DFT results

Sn<sub>2</sub>Pb<sub>3</sub>Se<sub>2</sub>Te<sub>3</sub> (Imm2) by PET-OMAD-S (machine-learned potential) -> ΔH<sub>f</sub> -0.39 eV atom⁻¹
KSnAs (P6<sub>3</sub>mc), under biaxial strain of +2% in the (10-10) plane by DFT (PBEsol) -> volume per atom 31.9 Å^3/atom [experiment: unstrained KSnAs (P63mc): volume 31.13 Å³/atom (diffraction)]
TiRu<sub>3</sub>Al<sub>5</sub> (Imm2) by r2SCAN meta-GGA -> volume per atom 16.7 Å^3/atom
Sc<sub>6</sub>Ru<sub>4</sub>FeCo (P4/mmm), under uniaxial strain of +3% in the [100] direction by r2SCAN meta-GGA (remark: doubtful) -> ΔE vs. the undeformed cell 8.254 meV/atom, uniaxial stress σ (positive in tension) 3.514 GPa
SrSiF<sub>6</sub> (R-3), keeping the SrGeF<sub>6</sub> lattice by r2SCAN meta-GGA (remark: doubtful: it relaxed to a cell whose proportions differ from the given one's by over 8%) -> directionally averaged hole effective mass (harmonic mean) 7.456 m_e
ordered BeGe<sub>0.5</sub>Si<sub>0.5</sub>As<sub>2</sub> (P1) by DFT (PBEsol) -> volume per atom 19.3 Å^3/atom
V2Pt3 (Immm), at 4.5 GPa by PBEsol+DMFT -> calculated band gap E<sub>g</sub> 0.00 eV
ordered LaTa<sub>0.5</sub>Nb<sub>0.5</sub>O<sub>4</sub> (C2) by DFT (PBEsol) -> θ<sub>D</sub> from the mean sound velocity 411.2 K
NbMoSe<sub>4</sub> (Amm2) by r²SCAN+D3(BJ) -> average DOS within approximately ±0.4 eV of the Fermi level 0.394 states/eV per atom, energy relative to the ordered Pmmn structure 3.027 meV/atom
Cs2TaOBr5 (I4mm) by MACE-MPA-0 (machine-learned potential) (remark: without LO-TO splitting) -> top zone-centre optical mode 935 1/cm
FeAsO4 (I41/a), at 6 GPa by r2SCAN meta-GGA -> mass per unit volume 5.657 g/cc, average distance from each atom to its closest neighbor 1.755 Å, mean distance between the arsenic site and the 8 closest atoms 2.172 Å [experiment: FeAsO4 (monoclinic, P21/c) at ambient pressure: density 4.32 g/cm³ (single crystal, specific gravity)]
InAl<sub>4</sub>N<sub>2</sub>As<sub>3</sub> (R3m) by HSE06 hybrid DFT (remark: doubtful: it includes the strain energy of another functional's geometry) -> ΔH<sub>f</sub> -0.35 eV atom⁻¹
Ba3Bi2O7 (I4/mmm) by WC (remark: doubtful: it includes the strain energy of another functional's geometry) -> ΔH<sub>f</sub> -2.13 eV atom⁻¹
C<sub>2</sub>F<sub>6</sub>Te (P2<sub>1</sub>/m) by r²SCAN+D3(BJ) -> calculated band gap E<sub>g</sub> 2.65 eV
ordered Sr<sub>0.5</sub>Ca<sub>0.5</sub>WO<sub>4</sub> (I-4) by TPSS -> volume per atom 14.1 Å^3/atom
ordered In<sub>0.25</sub>Al<sub>0.75</sub>As<sub>0.25</sub>Sb<sub>0.75</sub> (Pmm2), keeping the InAl<sub>3</sub>PSb<sub>3</sub> lattice by r2SCAN meta-GGA -> bulk modulus 64 GPa
TiCuAl (Imma) by DFT (PBEsol) -> average DOS within approximately ±0.2 eV of the Fermi level 0.822 states/eV per atom, spin polarization P close to the Fermi level -17.19 %, max. atomic spin moment m<sub>s</sub> 0.718 μ_B
ZrGeSi<sub>4</sub>N<sub>8</sub> (I-4) by HSE06 hybrid DFT (remark: doubtful: the cell is unstable against strain in DFT) -> elastic modulus C<sub>11</sub> 174.0 GPa, elastic modulus C<sub>12</sub> 380.6 GPa, elastic modulus C<sub>13</sub> 182.1 GPa, elastic modulus C<sub>33</sub> 220.5 GPa, elastic modulus C<sub>44</sub> 129.3 GPa
InAl4NSb4 (R3m) by mTASK -> average DOS within approximately ±0.2 eV of the Fermi level 0.065 states/eV per atom
WVS₃Se (P3m1) by HSE06+D3(BJ) -> average DOS within approximately ±0.4 eV of the Fermi level 0.085 states/eV per atom, spin polarization P close to the Fermi level -15.26 %, max. atomic spin moment m<sub>s</sub> 1.070 μ_B
HfRe<sub>2</sub>S<sub>3</sub>Se<sub>2</sub>Te (Cm), under biaxial strain of -0.8% in the (001) plane by optB88-vdW -> calculated smallest direct gap 0.869 eV
HgInGa<sub>4</sub>Se<sub>8</sub> (P-42m) by DFT (PBEsol) -> ΔH<sub>f</sub> -0.46 eV atom⁻¹
CrPd<sub>6</sub>Au<sub>2</sub> (C2/m) by r2SCAN meta-GGA -> net magnetic moment μ 0.39 μB per atom
KScIn<sub>2</sub>Br<sub>6</sub> (R3), R3 configuration, 70% heteroatomic pairs by MACE-MPA-0 (machine-learned potential) -> volume per atom 38.6 Å^3/atom